DFT results

ZnSiSb2 in I-42d; HISS; computed energy gap 1.47 eV
TlCs₄Br₅ in I4, #79, -0.5% (001) biaxial strain; HLE16; computed energy gap 5.38 eV
ScRbO₂ in P6₃/mmc, #194, at a pressure of 3 GPa; evGW0@PBEsol; computed energy gap 5.80 eV
Ru₂MoW₃ in P4/mmm, #123; r²SCAN; computed energy gap 0.00 eV
Sn₄Ge₃Pb₃ in R3m, #160; HSE; computed energy gap 0.00 eV
Mg2SeTe in P3m1; revPBE0; computed energy gap 3.35 eV
Ga₂NSb in Pmc2₁, #26, -2.4% [100] uniaxial strain; HISS; computed energy gap 0.00 eV
Sn₂GeSi in R3m, #160, +3% (0001) biaxial strain; LDA; computed energy gap 0.00 eV
Ca4Pt2FeNiN2 in I4/mmm; r²SCAN; computed energy gap 0.00 eV
SrBaCu2As2 in P-3m1; HSE (remark: doubtful); computed energy gap 0.42 eV
LaZn4 in I4/mmm; HSE; computed energy gap 0.00 eV
tetragonal CuSrO₂, +0.8% (001) biaxial strain; r²SCAN; computed energy gap 0.00 eV; vs measured: unstrained CuSrO2 (phase not stated): optical gap = 1.8 eV
Pt₃La₄O₈ in I4/mmm, #139; MGGAC; computed energy gap 0.00 eV
Sr6SiGeO2 in Imm2, at 1.5 GPa; revPBE0; computed energy gap 1.25 eV
Zn₅CdO₆ in C222, #21, with the lattice vectors of MgZn₅O₆; RS-DDH+SOC; computed energy gap 2.41 eV
InGa4Sb5 in R3m, at 4.5 GPa; HSE; computed energy gap 0.85 eV
Pd₈TeS in P4̄, #81, -0.8% (001) biaxial strain; HSE12s; computed energy gap 0.00 eV
NiMn in P4/mmm, #123, with the lattice vectors of MnCu; optB88-vdW; computed energy gap 0.00 eV; vs measured: unstrained NiMn (L1_0, P4/mmm): band gap = 0 eV (a metal, no gap)
RuNaF₆ in R3̄, #148, +1% (0001) biaxial strain, out-of-plane dimension fixed; r2SCANh; computed energy gap 3.25 eV
AlMgSiN₃ in P2₁, #4; evGW0@r2SCAN; computed energy gap 6.25 eV
Ti₃HfC₂N₂ in P4/mmm, #123; HSE; computed energy gap 0.00 eV
VMoC in Cmmm, #65; HISS; computed energy gap 0.00 eV; vs measured: VMoC (hexagonal): band gap = 0 eV (a metal, no gap)
SrZn2P2 in I4/mmm; HSE; computed energy gap 0.89 eV; vs measured: SrZn2P2 (P-3m1): optical gap = 1.7 eV (an indirect gap, at an unstated temperature, from a diffuse-reflectance Tauc plot, on a powder)
Ni₂GeSi in Pmc2₁, #26; LDA; computed energy gap 0.00 eV